First-principles data

formula  symmetry  case  experimental value  method  remark  result
Ga₆P₂AsSb₃  P3m1, #156  (0001) biaxial strain, ε∥ = +2%, ε⊥ = 0  -  LDA  -  E_strained − E_unstrained 9.164 meV/atom; average in-plane stress (tensile positive) 3.013 GPa
K2TlScCl6  P4/mmm  -  -  PET-OMAD-S (machine-learned potential)  without LO-TO splitting  highest phonon wavenumber at q = 0 (without LO–TO splitting) 367 cm^-1
CBrAs  R3m, #160  (0001) biaxial strain, ε∥ = -1.5%, ε⊥ = 0  -  TASK  -  mh* (harmonic average over directions) 1.526 m_0
FeGa4  P4/mmm  -  -  PBEsol+DMFT  -  long-time d-shell moment in the paramagnet (maximum over sites) 0.980 μB; largest instantaneous d-shell magnetic moment 1.908 μB; m*/m_band 2.039
In3Al2P5  C2/m  +1.2% biaxial strain in the (001) plane  -  r2SCAN  -  electronic DOS in a window of about ±0.2 eV centered on the Fermi energy 0.420 states/eV per atom; E_strained − E_unstrained 2.905 meV/atom; average in-plane stress (tensile positive) 1.966 GPa
Cd₅HgSTe₅  Pmm2, #25  -  -  GW (G₀W₀@HSE06)  -  calculated energy band gap 1.31 eV
KCaClBr₂  Cmcm, #63  -  -  PBEsol  -  E_f -2.17 eV atom⁻¹
MgMn4S4Te  I-4m2  -  -  MS2  -  net magnetization 2.00 μB per atom
Na₂PtO₃  C2/m, #12  -  -  PBEsol  -  compression modulus 105 GPa
Cu₂AuGaSe₄  I4̄2m, #121  (100) biaxial strain, ε∥ = +2%, ε⊥ = 0  -  LDA  doubtful: the average over energy may be far from the value at the Fermi level itself, and can even change the other way  electronic DOS in a window of about ±0.2 eV centered on the Fermi energy 0.651 states/eV per atom
BaIn  Cmcm, #63  -  -  r2SCAN  doubtful: it relaxed to a cell whose proportions differ from the given one's by over 8%  electronic DOS in a window of about ±0.4 eV centered on the Fermi energy 0.807 states/eV per atom; E − E(P1̄) 26.62 meV/atom
MnNi5  Cmmm  -  -  PBEsol+DMFT  -  long-time d-shell moment in the paramagnet (maximum over sites) 3.371 μB; largest instantaneous d-shell magnetic moment 3.568 μB
XeF₃  P2₁/c, #14  -  -  r2SCAN+D3(BJ)  doubtful  mh* (harmonic average over directions) 5.956 m_0
monoclinic NiWO₄  -  at 4 GPa  -  r2SCAN  doubtful  mh* (harmonic average over directions) 1.677 m_0
A15 Zr₃Au  Pm3̄n, #223  ε_biax = -3% in the (110) plane  unstrained Zr3Au (Pm-3n): volume = 20.64 Å³/atom (diffraction)  PET-OMat-S (machine-learned potential)  -  atomic volume 20.4 A^3/atom
UAu₂  Cmmm, #65  ε_biax = +3% in the (001) plane  -  SevenNet-l3i5 (machine-learned potential)  -  E_strained − E_unstrained 23.38 meV/atom; average in-plane stress (tensile positive) 5.412 GPa
C₆HBr₂N₃O₆  C2, #5  at 1.5 GPa  -  r2SCAN+D3(BJ)  without LO-TO splitting  highest phonon wavenumber at q = 0 (without LO–TO splitting) 3234 cm^-1
Zn₂HgS₃  P1, #1  -  -  r2SCAN  -  mh* (harmonic average over directions) 0.588 m_0
ZrTi₃Co₂Ni₂Ge₄  Pm, #6  at 3 GPa  -  PBEsol  -  electronic DOS in a window of about ±0.4 eV centered on the Fermi energy 0.734 states/eV per atom
Ti₆O  P3̄1c, #163  -  volume = 15.49 Å³/atom (diffraction)  SevenNet-0 (machine-learned potential)  -  atomic volume 15.3 A^3/atom
HfTa₂WO₁₀  P4, #75  at 10 GPa  -  PBEsol  doubtful: two programs disagree under PBEsol  optical extinction coefficient at a wavelength of 193 nm 1.460
In₂AsP  P4/mmm, #123  +0.75% [001]/[110] shear strain  -  LDA  doubtful  average band velocity magnitude at EF 6.674 10⁵ m/s
HfNiSi₃  Cmmm, #65  -  -  r2SCAN  -  mass density 7.265 g/cc; mean NN distance 2.314 Å; lattice parameter a 3.881 Å; lattice constant b 20.13 Å; c 3.763 Å; mean distance between the hafnium site and the 14 closest atoms 2.929 Å
Ge₅Si₄C  Imm2, #44  at 2.5 GPa  -  PBEsol  -  electronic DOS in a window of about ±0.2 eV centered on the Fermi energy 0.088 states/eV per atom